Li6MgCl8 (Fm-3m, no. 225) by PBE0@PBE => calculated smallest direct gap 8.563 eV
ZrSn3S8, ultrathin sheet, -1.5% in-plane uniaxial strain perpendicular to the shortest lattice vector by PBE0@PBE => calculated smallest direct gap 2.834 eV
Hg2SSe (P-4m2, no. 115), uniaxial strain ∥ [001]: +0.5% by PET-MAD-S 1.6 (machine-learned potential) (remark: without LO-TO splitting) => top optical phonon 218 cm⁻¹
Re3As2S3 (P-62m, no. 189) by PET-OMAD-S (machine-learned potential) => shear modulus (Hill average) 64.48 GPa, Young's modulus (Hill average) 172.2 GPa, elastic constant C11 326.6 GPa, elastic constant C12 187.8 GPa, elastic constant C13 96.24 GPa, elastic constant C33 220.2 GPa
Sr4VMo2O12 (P-1, no. 2) by r²SCAN => net moment 0.05 μB per atom
CdSbScS4 (I-4, no. 82) by revPBE (remark: doubtful: it includes the strain energy of another functional's geometry) => energy of formation -0.69 eV per atom
ZrCuSi2 (P4/nmm, no. 129) by PET-MAD-S 1.6 (machine-learned potential) => volume 15.5 Å³ per atom
rock-salt NaF (Fm-3m), at 2 GPa by MACE-MPA-0 (machine-learned potential) => volume 12.6 Å³ per atom [experimental value: NaF (Fm-3m) at ambient pressure: volume = 12.49 Å³/atom (341 K, diffraction)]
BaPbTi2O6 (Pmm2, no. 25) by GGA-PBEsol (remark: doubtful) => mean electron mass 0.68 electron masses
SnZnSSe (P-6m2, no. 187) by rev-vdW-DF2 => lattice constant a 3.883 Å, lattice constant c 17.77 Å, density 4.226 g/cm³, mean distance to the nearest neighbour 2.497 Å
GeSiO3 (R-3, no. 148) by r²SCAN => calculated band gap 3.16 eV
NbVC2 (P4/mmm, no. 123) by GGA-PBEsol (remark: without LO-TO splitting) => top optical phonon 679 cm⁻¹
α-MoSi2 (I4/mmm, no. 139), under biaxial strain of +1.5% in the (110) plane, other dimensions fixed by PBEsol+SOC => density of states within about 0.2 eV of the Fermi level 0.097 states/eV per atom
Hg3Se2Te (P6_3mc, no. 186) by Stillinger-Weber (force field) => volume 29.9 Å³ per atom
ScInN2 (P3m1, no. 156) by DFT-LDA => calculated band gap 1.12 eV
B32 NaIn by GGA-PBEsol => density of states within about 0.2 eV of the Fermi level 0.257 states/eV per atom, mean Fermi velocity 7.422 10⁵ m/s
Ga5AlN6 (Cm), +3% biaxial strain in the (100) plane by RPBE => volume 12.4 Å³ per atom
CdSiTe2 (P-6m2, no. 187) by GGA-PBE (remark: doubtful) => density of states within about 0.2 eV of the Fermi level 0.208 states/eV per atom
TaP (P-6m2), on the lattice of MoP by r²SCAN => density of states within about 0.2 eV of the Fermi level 0.146 states/eV per atom
Hf3SnO8 (Cmmm) by MACE-MPA-0 (machine-learned potential) => volume 11.0 Å³ per atom
TiGa3N4 (Pm-3m, no. 221) by GFN1-xTB (tight binding) => bulk modulus 118 GPa
Sb2SeTe2, ultrathin sheet, biaxially strained in plane by +1% by HSE06@PBE => calculated band gap 1.11 eV
MoGe2 (Pnma, no. 62), uniaxial strain ∥ [001]: +3% by r²SCAN => longest distance from Ge to its first shell of neighbours 3.103 Å, mean transverse strain -0.655 %
WMoO6 (P4mm, no. 99) by GGA-PBE (remark: doubtful: the gap is so narrow that the bands may be inverted) => mean electron mass 0.23 electron masses
V10Ge3Si3 (P-62m, no. 189) by r²SCAN => energy of formation -0.46 eV per atom
Cd3CSe (Pmmm, no. 47) by DFT-LDA => volume 20.2 Å³ per atom
CdZn3Se4 (P-43m, no. 215) by SevenNet-0 (machine-learned potential) => bulk modulus 54 GPa
HfNbAlC (P-3m1, no. 164), uniaxial strain ∥ [0001]: -1.5% by r²SCAN => lattice constant a 3.196 Å, lattice constant c 13.91 Å, density 8.379 g/cm³, mean distance to the nearest neighbour 2.379 Å, shortest distance from Hf to its first shell of neighbours 2.236 Å, longest distance from Hf to its first shell of neighbours 2.236 Å
Cs3Na2Br5 (I4/mmm, no. 139) by GGA-PBE => density 3.274 g/cm³, mean distance to the nearest neighbour 3.272 Å, lattice constant a 4.998 Å, lattice constant c 34.28 Å, mean distance from the Cs site to its 6 nearest neighbours 3.558 Å
Sr3HfSnO7 (I4mm, no. 107), +1.5% (001) biaxial strain by GGA-PBEsol => strain normal to the (001) plane -0.856 %
ZrTi3Te4P2, ultrathin sheet, biaxially strained in plane by +3% by GGA-PBEsol => mean distance to the nearest neighbour 2.623 Å, height between the outermost atoms 6.263 Å, shortest distance from Ti to its first shell of neighbours 2.472 Å, longest distance from Ti to its first shell of neighbours 2.818 Å
Na2In2GeS6 (Cc, no. 9), uniaxial strain ∥ [100]: +1.5% by DFT-LDA => calculated band gap 2.01 eV [experimental value: unstrained Na2In2GeS6 (Cc): band gap = 3.17 eV (powder, 298 K, UV-vis diffuse reflectance)]